Simulation summary

GFN1-xTB (tight binding) run on Pb8Se7Te in C2/m, +2% biaxial strain in the (100) plane, other dimensions held finished: total energy per atom referenced to zero strain = 12.96 meV atom⁻¹, average in-plane stress (tensile positive) = 3.802 GPa
r2SCAN+D3(BJ) run on orthorhombic AlBN2 in No. 44, +1.6% strain applied along the [010] axis finished: largest N–ligand distance in the first coordination shell = 1.852 Å
DFT (LDA) run on rhombohedral scandium aluminate (ScAlO3) in No. 155 (remark: doubtful: it includes the strain energy of another functional's geometry) finished: E_form = -3.62 eV/atom
PET-OMat-S (machine-learned potential) run on HfTa2N3 in P-3m1 finished: isotropic shear modulus μ (Hill approximation) = 79.61 GPa, aggregate Young's modulus Y (VRH) = 218.7 GPa, single-crystal elastic constant C11 = 394.3 GPa, single-crystal elastic constant C12 = 209.2 GPa, single-crystal elastic constant C13 = 261.8 GPa, single-crystal elastic constant C33 = 333.6 GPa
PW91 run on trigonal SnSi2CGe2 in No. 156 (remark: doubtful: it includes the strain energy of another functional's geometry) finished: E_form = 0.55 eV/atom
DFT-PBE run on rock-salt HfN in Fm-3m, +2.4% biaxial strain in the (111) plane finished: calculated band gap = 0.00 eV; vs lab value: unstrained HfN (Fm-3m): band gap 0 eV (a metal, no gap)
DFT-PBE run on monoclinic KNaPt4Se3S3 in No. 8, under biaxial strain of +0.8% in the (001) plane finished: lattice constant a = 12.81 Å, cell parameter along the b axis = 7.381 Å, lattice parameter c = 7.569 Å, mass per unit volume = 6.673 g/cm^3, nearest-neighbor distance averaged over all atoms = 2.519 Å, shortest Na–neighbor distance in the first coordination shell = 3.050 Å
B3LYP run on orthorhombic zirconia (ZrO2) in No. 60 finished: calculated Eg^dir = 6.195 eV; vs lab value: ZrO2 (monoclinic, P21/c): smallest direct gap 5.3 eV (electron energy loss spectroscopy)